Calculated properties

compound, space group, case, functional, atomic volume [Å³ per atom], observed
NbWIr6, P-6m2, -, rMS-RPBEl, 14.4, -
intermetallic TaIr2Cu, "Immm, orthorhombic", -, MACE-MPA-0 (machine-learned potential), 14.6, -
intermetallic PdPt5Ag2, "Immm, orthorhombic", [001] axis strained uniaxially by -1.6%, r2SCAN, 15.5, -
bromine chloride (BrCl), "Cm, monoclinic", -, rVV10, 31.4, -
Cd6Si2N, "Fm-3m, cubic", -, PBEsol, 18.8, -
zirconium titanium telluride ZrTiTe4, "P2/m, monoclinic", -1.2% (100) biaxial strain, r2SCAN+D3(BJ), 28.3, -
cadmium mercury zinc selenide Cd2HgZnSe4, "Cm, monoclinic", -0.8% (001) biaxial strain, HSE06, 27.4, -
Ca3GeO5, P-43m, -, r2SCAN, 14.3, -
AgCdGaTe3, P1, -, r2SCAN, 32.3, -
cesium potassium lithium telluride CsKLi2Te2, "P-3m1, trigonal", -, LDA, 30.4, -
Ge3S5Te, P31m, -, rVV10, 22.0, -
indium aluminum arsenide In3Al4As7, "R3m, rhombohedral", -, r2SCAN+rVV10+SOC, 24.9, -
strontium silver bromide SrAgBr6, "P-1, triclinic", -, PET-OMAD-S (machine-learned potential), 34.2, -
B2NP, "P-4m2, tetragonal", -, PBEsol, 8.5, -
thallium lead sulfide Tl2Pb2S3, "C2/m, monoclinic", -2% (001) biaxial strain, r2SCAN+rVV10+SOC, 26.9, -
zinc cadmium bromide ZnCdBr4, "P222_1, orthorhombic", -, r2SCAN, 32.8, -
intermetallic NiPt, "Pm-3m, cubic", -, vdW-DF3-opt2, 12.9, -
ZrRuAl2, F-43m, -, PBEsol, 15.7, -
Ca6Ge2O, "Fm-3m, cubic", -, PBEsol, 23.8, -
1T-palladium diselenide, "P-3m1, trigonal", [0001] axis strained uniaxially by -2%, MACE-MPA-0 (machine-learned potential), 20.2, unstrained PdSe2 (Pbca): volume 21.20 Å³/atom (diffraction)
Zr2In2Ag2TeSe5, "Pm, monoclinic", -, r2SCAN, 26.6, -
CuCdInS3, Cm, -, SOGGA, 21.8, -
intermetallic TiPd7, "Fm-3m, cubic", +1.5% (001) biaxial strain, EAM (force field), 15.3, -
In2Al2PSb3, R3m, -, HSE06, 29.7, -
intermetallic WMoPt4, "P4/mmm, tetragonal", -, r2SCAN, 15.3, -
Y2Au3Si, R-3m, -, HSE12s, 20.0, -
barium silver oxide BaAgO2, "P4/mmm, tetragonal", -, r2SCAN+D4, 16.6, -
calcium phosphide Ca2P, "Pnnm, orthorhombic", -, GAM, 32.2, -
tin germanide SnGe, "F-43m, cubic", +4.5% (001) biaxial strain, r2SCAN, 30.2, -
TaSnAsO6, "P312, trigonal", -, HSE06, 11.8, -
intermetallic Ti2GaSn, "I-4m2, tetragonal", -, PET-OMat-S (machine-learned potential), 17.9, -
CaGaAsO, P63mc, -, r2SCAN, 18.9, -